Simulation summary

Formula & Space group & Case & lab value & Theory & Remark & Result \\
\hline
B11 TiAg & P4/nmm & - & TiAg (P4/mmm): volume = 17.17 Å³/atom (diffraction) & DFT-PBEsol & - & atomic volume 16.6 Å3/atom \\
Cd2SnPbGe2P2As2 & P1 & - & - & r2SCAN+SOC & - & DOS within ~0.4 eV of EF 0.091 states/eV per atom; alloy formation enthalpy from the P1 parent compounds CdSnGePAs and CdPbGePAs 2.825 meV/atom \\
orthorhombic HfTi2FeOs2Al6 & Imm2 & - & - & DFT-PBEsol & - & atomic volume 14.3 Å3/atom \\
Ga3Al2P2Bi3 & R3m & on the lattice of Ga3Al2P2Sb3 & - & OFR2 & - & computed energy gap 0.00 eV \\
tetragonal LaGa6Si & P4/mmm & at the lattice parameters of LaGa6Al & - & hybrid DFT (HSE06) & doubtful & DOS within ~0.2 eV of EF 0.316 states/eV per atom \\
hexagonal KBeSb & P-6m2 & - & - & HSEsol & - & computed energy gap 1.19 eV \\
monoclinic BaSrH3Cl & C2/m & - & - & DFT-PBEsol & - & lowest ω_opt(Γ) (< 0 if imaginary) 66.90 cm-1; orientationally averaged electronic relative permittivity εr,∞ 4.430; mean long-wavelength refractive index 2.105 \\
cubic HfTiMoPd & F-43m & - & - & PET-OMat-S (machine-learned potential) & - & compression modulus 162 GPa \\
Cr3Si-type Nb3Sb & - & under an applied pressure of 8 GPa & Nb3Sb (Pm-3n) at ambient pressure: Debye temperature = 345 K (by calorimetry) & DFT-PBEsol & - & polycrystalline P-wave velocity 6.107 km/s; aggregate shear-wave velocity VS 3.269 km/s; Debye temperature from elastic wave velocities 420.8 K \\
tetragonal ordered Si0.125Ge0.875 & P-4m2 & under an applied pressure of 4 GPa & - & hybrid DFT (HSE06) & - & computed energy gap 0.89 eV \\
monoclinic Ba2Er2O5 & C2/m & - & - & hybrid DFT (HSE06) & - & computed energy gap 4.34 eV \\
trigonal Ge5Si2C & P3m1 & -0.75% axial strain in the [11-20] direction & - & hybrid DFT (HSE06) & - & atomic volume 19.2 Å3/atom \\
monoclinic K2NaH2F & Cm & - & - & SevenNet-0 (machine-learned potential) & - & formation energy per atom -0.99 eV atom⁻¹ \\
C49 hafnium disilicide & Cmcm & biaxially strained by +1% in the (010) plane & - & DFT-PBEsol & - & lowest ω_opt(Γ) (< 0 if imaginary) 111.0 cm-1 \\
TaIrSi2 & Pmc21 & - & - & optPBE-vdW & - & computed energy gap 0.00 eV \\
tetragonal AgIn5 & P4/mmm & - & - & DFT (r2SCAN) & - & a-axis lattice constant 3.284 Å; lattice parameter c 13.55 Å; crystallographic density Dx 7.751 g/cm³; average nearest-neighbor distance 3.152 Å \\